| Formula | Space group | System | Functional | Remark | Result | experiment |
|---|---|---|---|---|---|---|
| NiO | Fm-3m | +1.6% biaxial strain in the (001) plane | HSEsol | not the ground state | highest spin magnetic moment among all atomic sites 1.733 Bohr magnetons | unstrained NiO (Fm-3m): ordered moment = 1.77 μB (for Ni) |
| AgAlSiO4 | I-4 | - | SevenNet-0+D3(BJ) (machine-learned potential) | - | elastic constant C44 31.47 GPa; Voigt-Reuss-Hill Poisson ratio ν_VRH 0.337; longitudinal sound speed in the polycrystalline material 5.403 km/s; v_t (polycrystal) 2.679 km/s; Debye temperature derived from elastic moduli 374.6 K | - |
| PbGeSi4N8 | I-4 | +3% shear strain between [100] and [001] | GFN1-xTB (tight binding) | doubtful | directionally averaged hole effective mass (harmonic mean) 1.956 m_e | - |
| TiCoCuNi | F-43m | - | revTPSS | - | density of states N(E) averaged over approximately E_F ± 0.2 eV 0.892 states/eV per atom; Fermi-surface average of v_F 2.048 10⁵ m/s | - |
| In2B2Al3As7 | R3m | - | DFT-r2SCAN | - | ρ 4.649 g/cm3; average nearest-neighbor distance 2.330 Å; lattice parameter along the a axis 3.935 Å; c-axis lattice parameter 68.45 Å; ⟨d⟩ from the B site to its 4 NNs 2.287 Å | - |
| Ti3Co2NiSi3 | Cm | - | DFT-r2SCAN | - | average volume per atom 14.4 Å3/atom | - |
| phenacite-type Zn2GeO4 | - | - | DFT-r2SCAN | - | lowest ω_opt(Γ) (< 0 if imaginary) 65.11 cm-1 | - |
| MnFe2Sn | P4/mmm | - | PBEsol+DMFT | - | largest lasting magnetic moment of any d shell in the paramagnetic regime 3.006 Bohr magnetons; largest instantaneous d-electron local moment 3.280 Bohr magnetons | - |
| FeIn2SnO6 | R-3 | spins ferromagnetic | DFT-r2SCAN | - | spin polarization near the Fermi level -89.28 %; highest spin magnetic moment among all atomic sites 3.729 Bohr magnetons | - |
| chalcopyrite-type ZnGeP2 | - | -1% biaxial strain in the (110) plane | vdW-DF2 | - | average volume per atom 22.2 Å3/atom | unstrained ZnGeP2 (I-42d): volume = 20.05 Å³/atom (diffraction) |
| TiNb3CN3 | R3m | -4.5% biaxial strain in the (10-10) plane, other dimensions held | DFT-r2SCAN | - | density of states N(E) averaged over approximately E_F ± 0.2 eV 0.338 states/eV per atom; E_strain 109.8 meV/atom; direction-averaged in-plane stress σ_ip (positive for tension) -40.51 GPa | - |
| LiNbIrGa | F-43m | - | vdW-DF-C09 | - | average volume per atom 14.3 Å3/atom | - |